1. F6Rb2Re in P-3m1: HSE06 net moment 0.3 μB/atom
2. Fe4PtPdNi2 in Cmmm: HSE06 net moment 1.8 μB/atom
3. As4La2MnPt3 in P-4m2, ferromagnetic (100) planes stacked antiferromagnetically: HSE06 net moment 0.0 μB/atom
4. Cs2F6KMo in Fm-3m: PBEsol net moment 0.3 μB/atom
5. CrSn2 in P6_222, -0.75% isotropic strain within the (0001) plane: r2SCAN net moment 1.3 μB/atom
6. Co7Ir2Ni in P3m1, at p = 20 GPa: r2SCAN-L net moment 1.2 μB/atom
7. Rh3Ru5 in Im-3m: PBEsol+SOC net moment 0.3 μB/atom
8. KO8Se2V in C2/m: sX-LDA net moment 0.2 μB/atom
9. Co4NiS8V in R3m, +3% isotropic strain within the (0001) plane: HSE06 (remark: doubtful) net moment 0.2 μB/atom
10. MnCuSn in Pnma: vdW-DF net moment 1.1 μB/atom
11. IrMg2O4 in P2/m: r2SCAN net moment 0.1 μB/atom
12. Ag6Co3Cu6Ru in Pm, +1% axial strain along [100] at fixed cross-section: HSE06 net moment 0.5 μB/atom
13. AlMn3Ta2 in P4/mmm, biaxially strained by -3.6% in the (110) plane, cell otherwise fixed: r2SCAN net moment 0.6 μB/atom
14. CeAuOS in Cmme: r2SCAN net moment 0.2 μB/atom
15. ErIrSi3 in I4mm, uniaxial strain ∥ [001]: -1.6%: PBEsol+SOC net moment 0.5 μB/atom
16. CCr2PtW in P4/mmm, lattice parameters set to WCr2PtN values: HSE03 net moment 0.0 μB/atom
17. CrCu2 in I4/mmm: PBEsol net moment 0.0 μB/atom
18. FeCo4Al5 in P4/mmm: PBEsol net moment 0.0 μB/atom
19. Co2Fe4Pd in I4mm, -0.8% isotropic strain within the (110) plane: HSE06 net moment 2.3 μB/atom
20. Pt3AgNi4 in P2/m: TASK net moment 0.5 μB/atom
21. GaNi9Sc2 in P4/mmm, -2.4% isotropic strain within the (001) plane: r2SCAN net moment 0.2 μB/atom
22. AgCu4CoSn2 in Pmm2: PBEsol net moment 0.1 μB/atom
23. BiNiPd6 in P4/mmm: LDA net moment 0.1 μB/atom
24. Br3Fe in R-3, at p = 2 GPa: LDA net moment 0.0 μB/atom
25. Au2V in Cmcm, uniaxial strain ∥ [100]: -1.5%: BEEF-vdW net moment 0.0 μB/atom
26. cubic perovskite F3MnTl, +2% axial strain along [001] at fixed cross-section: LDA+U net moment 0.0 μB/atom
27. Cr3Ge in Fm-3m, -0.5% biaxial strain in the (111) plane: HSE06 net moment 0.5 μB/atom
28. S3SeVZr in Pm, uniaxial strain ∥ [010]: +0.75%: MS-B86bl net moment 0.2 μB/atom
29. Fe4GaOs2Sn in Amm2, -1.2% isotropic strain within the (010) plane: PBEsol net moment 1.2 μB/atom
30. DyCu2Pb in Fm-3m: r2SCAN net moment 1.2 μB/atom
31. CCoFe2La in P4/mmm: PBEsol (remark: doubtful: two programs disagree under PBEsol) net moment 0.3 μB/atom
32. CoFe2Si in Fm-3m: PBEsol net moment 1.1 μB/atom; vs lab value: saturation moment per atom = 1.3 μB (polycrystal, 1.8 K, SQUID saturation magnetization)